Calculated properties

cubic ClTl [No. 221] / G0W0 with spin-orbit coupling / calculated energy band gap 3.16 eV; vs measured: band gap = 3.2 eV (single crystal, luminescence excitation spectra)
monoclinic CFe6N2 [No. 12] / r²SCAN / site magnetic moment (max.) 2.53 Bohr magnetons / Js 0.68 T / Fermi-level spin polarization magnitude 7 % / magnetic energy difference ΔE = E_other − EFM (lowest-energy other order) -42 meV per magnetic atom
Na2TiSe2S [C2/c] / r2SCAN+rVV10 / density ρ 3.31 g cm⁻³ / formation energy with respect to competing phases 48 meV/atom / E_coh per atom 3.97 eV/atom
ZnV2O6 [R3] / r2SCAN+rVV10 / heat of formation -2.28 eV/atom